compound	symmetry	system	method	remark	result	experiment
intermetallic Y₄Rh₃Pd	P4/mmm	neutral vacant Pd site (Va_{Pd}), cell size N_atoms = 32	r²SCAN	-	average outward displacement of the defect's nearest neighbors -0.025 Å; largest atomic shift in the host crystal 0.026 Å	-
(001) monoclinic Y₂O₃ surface	-	5.6 Å thick film	HSE	-	calculated direct band gap 2.399 eV	bulk Y2O3 (cubic, Ia-3): band gap 5.6 eV
RhCoPt2	R-3m	(11-20) surface, 5.4 Å film	HSEsol	-	net spin moment 1.16 μ_B/atom	-
Pb₆STe₅	P1̄	neutral S on the Te site (S_{Te}) (site 3 of 3), 24-atom cell, chemical potentials of the pure elements	GGA-PBEsol	-	formation enthalpy -0.08 eV	-
(110) intermetallic La₃Zn₂Al surface	P4/mmm	5.2 Å thick film	r²SCAN	-	work function Φ 2.77 eV	-
Ti4N2PSb	P-6m2	C substituting for P, 1 in 4	DFT-LDA	doubtful: it includes the strain energy of another functional's geometry	energy of substitution 2.55 eV	-
strontium ruthenium oxide Sr₂Ru₂O₇	I4₁/amd	O-site Cl (Cl_{O}) (next to 4 Sr), 1/28 substitution	GGA-PBEsol	doubtful	average DOS within approximately ±0.4 eV of the Fermi level 0.585 states/eV per atom; M_tot per cell 0.008 μB; highest spin magnetic moment among all atomic sites 0.891 μB	-
(100) Y₅CS₅ surface	C2/m	11.5 Å thick film	SevenNet-0 (machine-learned potential)	-	surface energy σ 1.13 J m-2	-
HgZn2Te3	Pm	Sb substituting for Zn (site 4 of 4), 1 in 8	MS-B86bl	-	calculated occupied-unoccupied gap 0.000 eV	-
intermetallic SrNiCu₂	R3m	neutral vacant Cu site (Va_{Cu}) (site 1 of 2), 32-atom cell, chemical potentials of the pure elements	PET-MAD-S 1.6 (machine-learned potential)	-	formation enthalpy 1.54 eV	-
La2Zn6Ge3	P-62m	In substituting for Zn (7-fold site), 1 in 18	BEEF-vdW	-	average DOS within approximately ±0.4 eV of the Fermi level 0.264 states/eV per atom	-
hafnium tantalum niobium sulfide HfTaNb₂S₈	-	S-site N (N_{S}) (next to 2 Nb and 1 Ta) in a sheet, 1/24 substitution	GGA-PBEsol	-	average DOS within approximately ±0.4 eV of the Fermi level 0.327 states/eV per atom	-
AgIn4	I4/mmm	(110) surface, 7.0 Å film	SCAN+rVV10	-	work function Φ 4.22 eV	-
(100) ramsdellite TiO₂ surface	-	18.8 Å thick film	r²SCAN	-	surface energy σ 0.68 J m-2	TiO2 (rutile, P42/mnm): mean surface energy 2.2 J/m² (surface enthalpy)
strontium telluride SrTe₃	P4̄2₁m	-	r²SCAN	-	directionally averaged hole effective mass (harmonic mean) 0.867 m₀; median optical transition energy 2.824 eV	-
manganese antimonide MnSb₂	Pa3̄	(001) slab, 12.9 Å thick film	SevenNet-0 (machine-learned potential)	-	surface energy σ 0.39 J m-2	-
rhombohedral Ba₂BiTaO₆	-	-	B3PW91	-	calculated largest energy gap near the Fermi level 3.990 eV; calculated occupied-unoccupied gap 3.990 eV	Ba2BiTaO6 (R-3): band gap 3.2 eV (film, 40 nm, optical absorption)
GaSH	P1	S-site As (As_{S}) (site 1 of 2), 1/8 substitution	BEEF-vdW	-	M_tot per cell 0.997 μB; highest spin magnetic moment among all atomic sites 0.207 μB	-
Lu₂Ge₂O₇	C2/m	neutral vacant Ge site (Va_{Ge}), cell size N_atoms = 33	HISS	doubtful	calculated largest energy gap near the Fermi level 4.255 eV	-
Cd2HgS3	Cc	Zn substituting for Hg, 1 in 6	HISS+SOC	-	calculated largest energy gap near the Fermi level 2.043 eV; calculated occupied-unoccupied gap 2.043 eV	-
Mg₂CdSe₂Te	Cm	Cd-site Zn (Zn_{Cd}), 1/6 substitution	GGA-PBEsol	-	calculated largest energy gap near the Fermi level 1.815 eV; calculated occupied-unoccupied gap 1.815 eV	-
BaZnBiSb	I4/mmm	(100) surface, 6.8 Å film	PET-OMAD-S (machine-learned potential)	-	surface energy σ 0.55 J m-2	-
Ca2Zn3Ga4Si	C222	Al substituting for Ga (site 3 of 3), 1 in 12	HISS	-	average DOS within approximately ±0.4 eV of the Fermi level 0.192 states/eV per atom	-
intermetallic TaNb₆	I4/mmm	neutral Ta on the Nb site (Ta_{Nb}) (site 2 of 3), supercell of 35 atoms, under tantalum-rich conditions	HSE	doubtful: it includes the strain energy of another functional's geometry	formation enthalpy -0.03 eV	-